Simulation summary

With r2SCAN+rVV10, we obtain for ordered Ga2S1.5Te1.5 [C2/m] a V/N of 24.0 Å³/atom.

Calculations on ZnSe (zinc selenide) with MACE-MPA-0 (machine-learned potential) yield a V/N of 23.7 Å³/atom. Measurements on it find a volume of 22.55 Å³/atom (diffraction).

With PET-OMat-S (machine-learned potential), we obtain for CuO (cupric oxide) [P4_2/mnm] a V/N of 12.2 Å³/atom. Measurements on CuO (C2/c) find a volume of 10.13 Å³/atom (diffraction).

Calculations on Cr4PtSi [Pccm] with GGA-PBE yield a V/N of 13.2 Å³/atom.

With PET-OMAD-S (machine-learned potential), we obtain for ordered Hg0.5Zn0.5Te [P3m1] ((0001) biaxial strain, ε = -0.75%) a V/N of 30.9 Å³/atom.

Calculations on Ru2IrNi [P2/m] with LAK yield a V/N of 13.6 Å³/atom.

Calculations on GeZrO3 [Amm2] with GGA-PBE yield a V/N of 14.5 Å³/atom.

Calculations on CaPtCdSn [Amm2] ((010) biaxial strain, ε = +3%) with MACE-MPA-0 (machine-learned potential) yield a V/N of 23.4 Å³/atom.

Calculations on ordered Mo0.375W0.625N [C2/m] (under uniaxial strain of +1.2% in the [001] direction) with GGA-PBE yield a V/N of 10.2 Å³/atom.

Calculations on HfPtS4 [P2/m] (-1% biaxial strain in the (100) plane) with vdW-DF-C09 yield a V/N of 19.4 Å³/atom.

With PET-OMat-S (machine-learned potential), we obtain for Sr2TiCrO6 [P4/mmm] ((001) biaxial strain, ε = -2.25%) a V/N of 11.7 Å³/atom.

Calculations on SmTiCo11 [Imm2] with GGA-PBE yield a V/N of 12.6 Å³/atom.

With PET-OMat-S (machine-learned potential), we obtain for Au4N3Cl3 [C2] (under uniaxial strain of +2% in the [010] direction) a V/N of 20.0 Å³/atom.

Calculations on FePt2Cu [P4/mmm] with GGA-PBEsol (remark: not the ground state) yield a V/N of 13.4 Å³/atom.

With r²SCAN, we obtain for 8H-silicon carbide (under uniaxial strain of -1.5% in the [0001] direction) a V/N of 10.2 Å³/atom. When unstrained SiC (8-layer polytype, P63mc) is measured, the volume is 10.34 Å³/atom (diffraction).

Calculations on WC-type vanadium nitride (at p = 9 GPa) with MACE-MPA-0 (machine-learned potential) yield a V/N of 8.5 Å³/atom. Measurements on VN (Fm-3m) at ambient pressure find a volume of 8.79 Å³/atom (diffraction).